Simulation summary

rev-vdW-DF2 run on BiIn2ScTe6 in Cm (remark: doubtful: it includes the strain energy of another functional's geometry) finished: E_form = -0.4 eV per atom
r²SCAN run on monoclinic In2BaO4 in #11 finished: lattice parameter a = 6.379 angstrom, lattice parameter b = 4.352 angstrom, unit-cell parameter c = 8.089 angstrom, crystallographic density Dx = 6.496 g/cm3, mean distance to the closest neighbouring atom = 2.240 angstrom, conventional unit-cell parameter β = 101.2 °
LAK run on cubic InN in #216, P = 7.5 GPa finished: V/N = 15 Å³/atom; vs experiment: InN (P63mc) at ambient pressure: volume 15.39 Å³/atom (diffraction)
MS0 run on rhombohedral Au3Rb2CsAs2 in #166 finished: theoretical electronic band gap = 1.4 eV
HISS run on cubic RuMn4Ta in #216 (remark: without LO-TO splitting) finished: highest-frequency Γ mode without LO–TO splitting = 459 1/cm
r²SCAN run on monoclinic AuRb2CsC4N4 in #9 finished: E_form = -0.3 eV per atom
GAM run on monoclinic AgCNS, [010]–[100] shear strain: +1.5% finished: theoretical direct band gap = 3.017 eV
LAK run on tetragonal Pd2SrP2 in #139 finished: density of states N(E) averaged over approximately EF ± 0.2 eV = 0.359 states/eV per atom
HSE06 run on In4GaP5 in I-4 finished: V/N = 24 Å³/atom
SevenNet-l3i5 (machine-learned potential) run on monoclinic SnBaS3 in #12 (remark: without LO-TO splitting) finished: highest-frequency Γ mode without LO–TO splitting = 330 1/cm
PET-OMAD-S (machine-learned potential) run on orthorhombic Al4As3Bi in #38 finished: G_Hill = 29.45 GPa, isotropic Young's modulus in the Voigt–Reuss–Hill (VRH) scheme = 75.67 GPa, Hill-averaged Poisson ratio = 0.285, vL (polycrystal) = 4.657 km/s, S-wave velocity of the polycrystalline material = 2.555 km/s, θD from the mean sound velocity = 290.3 K
AM05 run on monoclinic WNb5 in #12 finished: density of states N(E) averaged over approximately EF ± 0.2 eV = 1.209 states/eV per atom
HSE06 run on orthorhombic Zn4Si in #65 finished: theoretical electronic band gap = 0.0 eV
r²SCAN run on trigonal Ag2SrBaP2 in #164 finished: V/N = 25 Å³/atom
PBEsol run on SrCaLi2HfSe5 in Cm finished: bulk modulus B0 = 47 GPa
r²SCAN run on monoclinic Zr3Mg2SrN6 in #12 finished: V/N = 13 Å³/atom
PET-OMat-S (machine-learned potential) run on LaBi2O4Cl in P4/mmm finished: V/N = 18 Å³/atom
r²SCAN run on hexagonal LuNaO2 in #194, [1-100] axis strained uniaxially by +2% finished: strain energy = 3.747 meV per atom, axial stress under uniaxial loading (tensile positive) = 4.502 GPa
mTASK run on trigonal ThNa2As2 in #164 finished: theoretical electronic band gap = 2.4 eV
HSE06 run on YPt2Ag3 in Imm2 finished: density of states N(E) averaged over approximately EF ± 0.2 eV = 0.228 states/eV per atom
DD-r²SCANH run on orthorhombic NbInO4 in #30, ε_biax = -2.4% in the (001) plane finished: theoretical electronic band gap = 5.8 eV
r²SCAN+SOC run on monoclinic BiIn2LaTe2S2 in #10 (remark: doubtful: the cell and its end members may not have kept one structure) finished: enthalpy of mixing ΔH_mix from the P2/m end members LaIn2BiTe4 and LaIn2BiS4 = 15.07 meV per atom
r²SCAN run on D022 TaPd3 in I4/mmm (remark: without LO-TO splitting) finished: highest-frequency Γ mode without LO–TO splitting = 215 1/cm
PBEsol run on InAlSb2 in C222 (remark: without LO-TO splitting) finished: highest-frequency Γ mode without LO–TO splitting = 261 1/cm